First-principles data

cubic perovskite barium metatitanate by r2SCAN => atomic volume 13 Å3/atom; vs experiment: volume 13.14 Å³/atom (298 K, diffraction)
YBC (space group C2/m, #12), (111)-oriented surface by r2SCAN => E_surf 1.4 J/m2
Nb4Ta4Ti (space group I4/mmm, #139) by r2SCAN => bulk modulus B0 176 GPa
PbS3 (space group P2_1/m, #11) by HSE06, with r²SCAN's spin-orbit correction => computed absorber energy bandgap (Eg) in the photodiode 1.18 eV
1T-hafnium(IV) selenide (space group P-3m1, #164), temperature: 300, doping: 20 by r2SCAN => n-type Fermi surface complexity factor Nv*K* at 10²⁰ cm⁻³ and 300 K 6.9, best-to-worst-axis S²σ ratio at 300 K, at the electron concentration that maximises the best-axis S²σ 25.9, p-type Nv*K* at 300 K and a carrier density of 10²⁰ cm⁻³ 2.8, best-to-worst-axis S²σ ratio at 300 K, at the hole concentration that maximizes the best-axis S²σ 1.0
AcNaS2 (space group R-3m, #166) by r2SCAN => mass per unit volume 4.75 g/cm³, decomposition energy ΔEd (compound minus competing phases) 8 meV per atom, cohesive energy 4.73 eV per atom
rocksalt scandium monoarsenide (space group Fm-3m, #225) by r2SCAN => square root of the Fermi-surface average of v_F² 7.14 10⁵ m/s, plasma frequency along the a axis 2.62 eV, plasma frequency along the b axis 2.62 eV, plasma energy along the c direction 2.62 eV
Ga11Ca3 (space group Immm, #71) by r²SCAN+rVV10 => mass per unit volume 5.44 g/cm³, decomposition energy ΔEd (compound minus competing phases) 45 meV per atom, cohesive energy 3.26 eV per atom, electronic density of states at the Fermi level N(EF) 0.33 per eV per atom
CoSn (space group P6/mmm) by r2SCAN => mass per unit volume 8.62 g/cm³, decomposition energy ΔEd (compound minus competing phases) 52 meV per atom, cohesive energy 3.94 eV per atom, electronic density of states at the Fermi level N(EF) 0.51 per eV per atom
ordered Mg0.25Cd0.25Zn0.5Te (space group I-42m, #121) by r²SCAN+rVV10 => mass per unit volume 5.22 g/cm³, decomposition energy ΔEd (compound minus competing phases) 17 meV per atom, cohesive energy 2.70 eV per atom
InMg2AsN4 (space group Pmn2_1, #31) by TASK => computed band gap 2.9 eV
ilmenite-type VCuO3 (space group R-3, #148), (0001)-oriented surface by r2SCAN => ionization potential (IP) 4.8 eV